At the SevenNet-l3i5 (machine-learned potential) level, full-Heusler NbFe2Al (Fm-3m) (-2% biaxial strain in the (110) plane) shows a strain energy per atom of 11.41 meV per atom and a mean in-plane stress (negative in compression) of -7.347 GPa.
According to r2SCAN, hafnium indium carbide MAX phase (pressurized to 12 GPa) has a cell volume per atom of 16.3 Å^3/atom.
According to rev-vdW-DF2, HfSnS4 (P-3m1) ((0001) in-plane biaxial strain of +0.5%) has a strain energy per atom of 0.523 meV per atom and a mean in-plane stress (negative in compression) of 0.760 GPa.
According to PBEsol, LaZnAl (P4/nmm) has a cell volume per atom of 22.4 Å^3/atom.
At the SevenNet-0 (machine-learned potential) level, Na2PdF3Br (Amm2) shows a formation energy from the elements of -1.82 eV atom⁻¹.
According to SOGGA, ZnIn2GeN4 (I-42m) (remark: without LO-TO splitting) has a highest optical phonon frequency at Γ of 685 cm^-1.
At the r2SCAN+rVV10 level, TiPt2Se4Te2 (P-3m1) (remark: without LO-TO splitting) shows a highest optical phonon frequency at Γ of 276 cm^-1.
According to rVV10, AlPSnS (P3m1) has an elastic constant C13 of 17.02 GPa, an elastic constant C33 of 33.65 GPa, an elastic constant C44 of 12.29 GPa and a Hill-averaged Poisson ratio of 0.256.
At the HSE06 level, Pd5GaP (P4/mmm) shows a formation energy from the elements of -0.76 eV atom⁻¹.
At the PET-OMAD-S (machine-learned potential) level, CsNa2LaCl6 (R3) (remark: without LO-TO splitting) shows a highest optical phonon frequency at Γ of 228 cm^-1.
According to HSE06, tetragonal hafnium oxide (+4.5% strain applied along the [001] axis) has a cell volume per atom of 11.3 Å^3/atom. In the lab, unstrained HfO2 (P21/c) shows a volume of 11.53 Å³/atom (diffraction).
According to PBEsol, ordered Ga0.125Al0.875Sb (P3m1) has a polycrystalline transverse sound velocity of 2.548 km/s and a θD^el of 274.7 K.